Calculated properties

tetragonal ZrOS (space group P4/nmm) | r2SCAN+rVV10 | calculated density: 5.64 g/cm3 | cohesive energy: 6.81 eV/atom; vs expt.: ZrOS (phase not stated): density 4.87 g/cm³
In4 Li1 Ti1 (space group Pmmm), wavelength: 300, thickness: 10 | r2SCAN | chroma √(a*² + b*²): 1 | integrated solar absorptance A_sol of an optically flat surface: 30 % | daylight transmittance at a film thickness of 10 nm: 14 % | energy width of the hyperbolic regime: 0.00 eV | polarization-dependent reflectance difference (300 nm): 11 points
Li3VO4 (space group P-43m) | r2SCAN | E_form: -2.53 eV/atom
O7 Tl4 V2 (space group P6₃mc) | r2SCAN+rVV10 | calculated density: 6.99 g/cm3 | cohesive energy: 4.82 eV/atom; vs expt.: O7 Tl4 V2 (phase not stated): density 8.21 g/cm³ (292 K)
CrB-type ThPt | r2SCAN | vF: 6.23 10⁵ m/s
Li2 Ni3 O5 (space group C2/m) | r2SCAN+U | average volume per atom: 8.4 Å³ per atom
In2 Pb1 S4 Zr2 (space group P3̄m1) | r2SCAN+rVV10, for the best-conducting or the mean polarisation (remark: above a zero of ε1 at 4.05 eV that is too damped to count) | lowest plasmon energy (best-conducting or mean polarization): 17.30 eV
O6 Pb1 Ta2 (space group P3̄1m) | r2SCAN | CBM effective mass: 0.98 mₑ
LiZr2N3 (space group C2/m) | r2SCAN, of the electrons alone | real part of the refractive index: 3.036 | birefringence magnitude: 0.104
Al1 O4 W1 (space group Immm), temperature: 300 | Boltzmann equation in PET-MAD, on a structure that the potential relaxed and DFT didn't | directionally averaged lattice contribution to the thermal conductivity at room temperature (MLFF + BTE): 20.82 W/(m K) | κL along the highest-κL direction (BTE, MLIP, 300 K): 27.51 W/(m K) | phonon thermal conductivity κph in the direction where it is lowest, from the Boltzmann equation with an ML potential at room temperature: 12.14 W/(m K) | κL anisotropy (max/min) at room temperature from the phonon BTE with an ML potential: 2.27 | directionally averaged lattice thermal conductivity κL of the isotopically pure crystal at room temperature from the phonon BTE with an ML potential: 20.97 W/(m K) | phonon ⟨Γ/ω⟩ at room temperature (MLIP, BTE): 1.3 %
orthorhombic CaCl₂ (space group Pnnm) | HSE06, on the structure from r2SCAN+rVV10 | ion-clamped dielectric constant from the HSE06 hybrid functional: 2.65
B1 Ga1 O4 Ra1 (space group I4̄) | HSE06 | calculated band gap Eg: 5.50 eV
C1 S2 Sc3 (space group R3̄m) | PBEsol | electrical resistivity at 300 K: 26.3 μΩ·cm
In1 Te1 (space group R3̄m) | HSE06 | E_form: -0.46 eV/atom; vs expt.: In1 Te1 (I4/mcm): formation enthalpy -71.2 kJ/mol (298.15 K, direct synthesis in a calorimetric bomb)
CdSiP2 (space group Pca21) | r2SCAN+rVV10 | lowest zone-center optical phonon frequency: 51 cm-1 | highest optical phonon frequency for q → 0 including the nonanalytic term: 514 cm-1
Na1 Nb3 O8 (space group Cm) | r2SCAN | largest squared coupling factor of the longitudinal thickness mode: 48.5 % | d33,max: 36.0 pC/N | highest longitudinal piezoelectric stress constant: 6.38 C m⁻² | largest transverse piezoelectric stress coefficient e31,f of a film clamped in plane: 3.22 C m⁻² | maximum longitudinal piezoelectric voltage coefficient: 84.0 mV m/N | maximum piezoelectric energy-harvesting FOM (e31,f)²/(ε_0ε_r): 25.8 GPa
Ba1 H1 O3 Sc1 (space group Pmc2₁) | HSE06 | calculated band gap Eg: 4.85 eV
Al1 Lu1 O3 (space group P6₃/mmc) | r2SCAN | E_form: -3.53 eV/atom
LiY2Ga3 (space group P3m1) | PBEsol | ρel-ph (T = 300 K, lowest-resistivity direction): 32.04 μΩ·cm | resistivity anisotropy ρ_max/ρ_min: 4.01 | resistivity due to phonon scattering at 77 K, calculated with Ziman's formula: 7.10 μΩ·cm | relative temperature coefficient of the electron-phonon resistivity, d(ln ρ)/dT, at room temperature: 0.36 % per K | τ_Drude(300 K): 19.6 fs | ħω_p (PBEsol): 2.42 eV
AgSbO3 (space group Fd-3m) | r2SCAN | average volume per atom: 13.6 Å³ per atom; vs expt.: volume 13.44 Å³/atom (298 K, diffraction)
Ba1 Cr1 Te2 (space group Cmcm) | r2SCAN+rVV10 | E_form: -1.09 eV/atom
LiCuSb (space group P4/nmm) | r2SCAN | smallest eigenvalue of the plasma frequency tensor: 4.02 eV | integrated solar absorptance A_sol of an optically flat surface: 40 % | plasmonic figure of merit −ε′/ε″ at 555 nm: 0.83 | reflectance (555 nm): 48 % | daylight transmittance at a film thickness of 10 nm: 79 % | polarization-dependent reflectance difference (555 nm): 39 points
Be2 O4 Si2 Th3 (space group I4/mmm) | r2SCAN | magnetization M: 0.00 μB per atom
Li9Cu5Si5 (space group I-4), wavelength: 532, thickness: 10 | PBEsol | polarization-dependent reflectance difference (532 nm): 1 points